With hybrid DFT (HSE06), we obtain for Fr6S2IBr (P-6m2) a theoretical band gap of 2.29 eV. With GLLB-SC, we obtain for GeSi2 (P3m1) (+1.2% axial strain in the [0001] direction) a theoretical band gap of 0.89 eV. Calculations on BiNbO4 (Cmc21) with B3LYP yield a volume of 14.6 Å³ per atom. Measurements on BiNbO4 (P-1) find a volume of 13.55 Å³/atom (diffraction). Calculations on rhombohedral BaTiO3 (+1.5% axial strain in the [11-20] direction) with rigid-ion Morse (force field) (remark: doubtful) yield an energy relative to the unstrained cell of 1.993 meV/atom and a uniaxial stress, positive in tension of 3.308 GPa. With DFT (r2SCAN), we obtain for CdZn6S7 (R3m) (+5.4% [11-20]/[0001] shear strain) a lowest optical phonon at the zone centre (negative if imaginary) of 29.68 cm⁻¹. Calculations on GaSeI (P21/m) with SevenNet-0+D3(BJ) (machine-learned potential) yield a lowest optical phonon at the zone centre (negative if imaginary) of 34.11 cm⁻¹. Calculations on HfPd (Cmcm) with DFT-PBEsol yield a phonon-limited resistivity at 300 K of 47.9 μΩ cm. With PET-OMAD-S (machine-learned potential), we obtain for TiHf2CN2 (I4mm) (remark: without LO-TO splitting) a highest zone-center phonon of 632 cm⁻¹. Calculations on Ba2Cu3O5 (Cmmm) with DFT (LDA) yield a density of states within about 0.4 eV of the Fermi level of 0.310 states/eV per atom. With DFT (r2SCAN), we obtain for wurtzite-kesterite Cu2ZnSiS4 a lowest optical phonon at the zone centre (negative if imaginary) of 69.85 cm⁻¹. Calculations on Ba4PbO5 (I4) with hybrid DFT (HSE06) yield a formation energy of -2.25 eV per atom. With r2SCAN0, we obtain for CsOsF6 (R-3) a magnetic moment of 0.38 μB per atom. Calculations on LaPd2PtAuAg (Cm) with hybrid DFT (HSE06) yield a volume of 19.0 Å³ per atom. With MS-PBEl, we obtain for Ga2PN (P3m1) a theoretical band gap of 0.00 eV. With BEEF-vdW, we obtain for Ta5Ru (C2/m) a volume of 17.5 Å³ per atom. Calculations on YRu2P2 (I4/mmm) (keeping the ScRu2P2 lattice) with optB88-vdW yield a density of states within about 0.2 eV of the Fermi level of 0.368 states/eV per atom. Calculations on Cd3As2O8 (P-1) with MS0 (remark: doubtful: it includes the strain energy of another functional's geometry) yield a formation energy of -1.34 eV per atom. When Cd3As2O8 (phase not stated) is measured, the formation enthalpy is -1934.3 kJ/mol (298.15 K). With PBEsol0, we obtain for LaScIn2O6 (R-3) (uniaxial ε_[11-20] = +1.6%, ε⊥ = 0) a theoretical smallest direct gap of 5.054 eV. With hybrid DFT (HSE06), we obtain for PtS2 (Fd-3m) a theoretical band gap of 2.13 eV. Experiment gives PtS2 (P-3m1) a band gap of 0.95 eV (layer-type structure). With DFT-PBEsol, we obtain for CsKPdCl4 (Pmmm) (remark: doubtful) a hole mass (harmonic mean over directions) of 3.792 m_e. Calculations on YZn2Al (Amm2) with DFT (LDA) (remark: doubtful: it includes the strain energy of another functional's geometry) yield a formation energy of -0.41 eV per atom. Calculations on In3Sb2 (P-3m1) with hybrid DFT (HSE06) (remark: without LO-TO splitting) yield a highest zone-center phonon of 132 cm⁻¹. Calculations on LaAu3Ge (Cm) with DFT-PBEsol yield a formation energy of -0.58 eV per atom. Calculations on GeSi6C (R3m) (+1.6% axial strain in the [1-100] direction) with DFT (r2SCAN) yield a density of states within about 0.2 eV of the Fermi level of 0.036 states/eV per atom, an energy relative to the unstrained cell of 2.351 meV/atom and a uniaxial stress, positive in tension of 2.591 GPa.